Simulation summary

In experiments on unstrained HfO2 (tetragonal, P42/nmc), the density is 10.01 g/cm³ (high-temperature phase). At the DFT (PBE) level, t-HfO2 (-1% isotropic strain within the (110) plane) shows an a-axis lattice constant of 3.578 Å, a lattice parameter c of 5.176 Å, a mass per unit volume of 10.55 g/cm^3, an average nearest-neighbor distance of 2.064 Å, a shortest Hf nearest-neighbour distance of 2.064 Å and a largest Hf–ligand distance in the first coordination shell of 2.064 Å.
According to rVV10, ScInN2 (R-3m, no. 166) has an E_form of -0.9 eV/atom.
According to DFT (PBE), AlBN2 (P3m1, no. 156) (under 5 GPa pressure) has an average volume per atom of 8 A^3/atom.
According to PBE+D3(BJ), Sn2Pt2S7Se (Cm) (+3% uniaxial strain along [100], other dimensions held) has an orientationally averaged effective hole mass (harmonic average) of 0.677 m₀, an E_strained − E_unstrained of 1.828 meV/atom and a uniaxial stress (tension positive) of 0.970 GPa.
According to DFT (LDA), Al4As3Sb (R3m, no. 160) (under 8 GPa pressure) (remark: without LO-TO splitting) has an ω_max(Γ) of 427 1/cm.
According to hybrid DFT (HSE06), a sheet of NiO (+1.6% uniaxial strain in its plane, at right angles to a shortest lattice vector) has a net magnetic moment μ of 0.7 Bohr magnetons per atom.
At the DFT (PBEsol) level, LiSbS2 (C2/c, no. 15) (+0.5% isotropic strain within the (100) plane) shows a computed band-gap energy of 0.0 eV.
At the DFT (PBE) level, Ta2NbWO8 (C2/m) (+1.2% biaxial strain in the (001) plane) shows a mean density of states in a window of roughly ±0.4 eV centred on EF of 0.477 states/eV per atom, an E_strained − E_unstrained of 2.687 meV/atom and a ⟨σ∥⟩ (tension positive) of 3.201 GPa.
According to PET-OMat-S (machine-learned potential), TiWNbC2 (R3m) (remark: without LO-TO splitting) has an ω_max(Γ) of 618 1/cm.
According to DFT (r2SCAN), AgPSe2 (C2/m) has an E_form of -0.1 eV/atom.
At the vdW-DF-cx level, hcp Zn (P6_3/mmc, no. 194) (under 2 GPa pressure) shows a mean density of states in a window of roughly ±0.2 eV centred on EF of 0.167 states/eV per atom and a Fermi-surface average of vF of 14.89 10⁵ m/s.
According to PET-MAD-S 1.6 (machine-learned potential), Ta5NbC3 (Cm) (remark: without LO-TO splitting) has an ω_max(Γ) of 645 1/cm.
According to MACE-MPA-0 (machine-learned potential), Pb3Se2Te (C2/c, no. 15) has an average volume per atom of 32 A^3/atom.
At the DFT (PBEsol) level, MnCoPd3Pt3 (P-4m2, no. 115) shows a net magnetic moment μ of 0.9 Bohr magnetons per atom.
According to SevenNet-l3i5 (machine-learned potential), TaNb3Te8 (P2/m, no. 10) (remark: doubtful: it includes the strain energy of another functional's geometry) has an E_form of -0.4 eV/atom.
At the HSE06@PBE level, Al2CS (R3m, no. 160) shows a computed minimum direct energy gap of 2.768 eV.
According to DFT (PBEsol), LaTi2SbO6 (Cm, no. 8) (under 16 GPa pressure) has an a-axis lattice constant of 5.602 Å, a lattice parameter b of 5.256 Å, a lattice parameter c of 7.644 Å, a mass per unit volume of 6.730 g/cm^3, an average nearest-neighbor distance of 2.006 Å and a shortest Sb nearest-neighbour distance of 2.291 Å.
According to DFT (PBE), Ta2NbSi6 (C222) (+1.6% biaxial strain in the (100) plane) has a mean density of states in a window of roughly ±0.2 eV centred on EF of 0.397 states/eV per atom, an E_strained − E_unstrained of 10.26 meV/atom and a ⟨σ∥⟩ (tension positive) of 6.813 GPa.
At the PW91 level, Cs3Rb (Fm-3m, no. 225) shows a mean density of states in a window of roughly ±0.2 eV centred on EF of 0.747 states/eV per atom and a Fermi-surface average of vF of 5.752 10⁵ m/s.
According to hybrid DFT (HSE06), KCuO (F-43m, no. 216) has a computed minimum direct energy gap of 0.858 eV.
According to GFN1-xTB (tight binding), Mo2SSe3 (P-3m1) (remark: doubtful: it relaxed to a cell whose proportions differ from the given one's by over 8%) has a me* of 1.03 m₀.
In the lab, unstrained BeCl2 (Ibam) shows a volume of 22.58 Å³/atom (diffraction). At the rVV10 level, α-BeCl2 (Ibam, no. 72) (-2% isotropic strain within the (100) plane) shows an average volume per atom of 21 A^3/atom.
At the PBE0@PBE level, a 2D form of SnPt2S2Te3Se (uniaxially strained by +1.2% along a shortest lattice vector) (remark: doubtful) shows an IP of 6.1 eV.
Measurements on Cu3VS4 (P-43m) find a = 5.38 Å (H2_4, diffraction) and a density of 4 g/cm³ (sulvanite, specific gravity). According to DFT (PBEsol), sulvanite Cu3VS4 (P-43m, no. 215) has an a-axis lattice constant of 5.317 Å, a mass per unit volume of 4.085 g/cm^3 and an average nearest-neighbor distance of 2.227 Å.